DFT results

r2SCAN meta-GGA run on Al6Co5Pt in Cmmm finished: net magnetic moment μ = 0.20 Bohr magnetons per atom
mBEEF run on In3PtNi in P2/m, in the PtAuIn3 lattice finished: electronic DOS in a window of about ±0.2 eV centered on the Fermi energy = 0.337 states/eV per atom
LAK run on Ni3TiSiGe in P-6m2, 6 GPa finished: electronic DOS in a window of about ±0.2 eV centered on the Fermi energy = 0.632 states/eV per atom
PET-OMAD-S (machine-learned potential) run on ordered Sr0.5Ca0.5Se2 in P4/nbm finished: ΔHf = -1.35 eV per atom
r2SCAN meta-GGA run on Rh4CoAl5 in P4/mmm finished: electronic DOS in a window of about ±0.2 eV centered on the Fermi energy = 0.262 states/eV per atom
r2SCAN meta-GGA run on Al2CuNi in P4/mmm, -1% equibiaxial strain in (001) finished: electronic DOS in a window of about ±0.2 eV centered on the Fermi energy = 0.216 states/eV per atom, ⟨vF⟩ = 9.304 10⁵ m/s, strain energy per atom = 1.305 meV per atom, average in-plane stress (tensile positive) = -1.723 GPa
r2SCAN meta-GGA run on AlMn in Pm-3m, spin-parallel state finished: net magnetic moment μ = 1.60 Bohr magnetons per atom
WC run on ordered Si0.5Ge0.125Sn0.375 in P3m1 finished: electronic DOS in a window of about ±0.2 eV centered on the Fermi energy = 0.027 states/eV per atom
HSE12 run on InAgSe2 in R3m, Pm-ordered, unlike-pair fraction 50% finished: calculated electronic band gap = 0.00 eV [expt.: InAgSe2 (I-42d): band gap 1.2 eV (polycrystal, 295 K, optical transmittance)]
OFR2 run on AuAgPd2In in R3m, on the lattice of AuAgCu2In finished: electronic DOS in a window of about ±0.2 eV centered on the Fermi energy = 0.370 states/eV per atom
revTPSS run on Ga2BN3 in Imm2 finished: cell volume per atom = 9.4 Å^3/atom
AM05+U run on CrBaLi2O4 in I-42m finished: harmonic average of the effective mass of holes over crystal directions = 1.805 m0, maximum local spin moment = 2.002 μ_B
HSE06 hybrid DFT run on In2AlCu3Pt6 in C2/m finished: electronic DOS in a window of about ±0.4 eV centered on the Fermi energy = 0.206 states/eV per atom
OFR2 run on Sn2ZnMgP4O16 in C2/m, biaxially strained by +3% in the (001) plane, cell otherwise fixed finished: calculated electronic band gap = 2.67 eV
r2SCAN meta-GGA run on Sn4HgPt3Ba2 in P-4m2 (remark: doubtful) finished: electronic DOS in a window of about ±0.2 eV centered on the Fermi energy = 0.416 states/eV per atom
HSE06 hybrid DFT run on ordered SrZn1.5Cd2.5 in P-4m2 finished: electronic DOS in a window of about ±0.2 eV centered on the Fermi energy = 0.438 states/eV per atom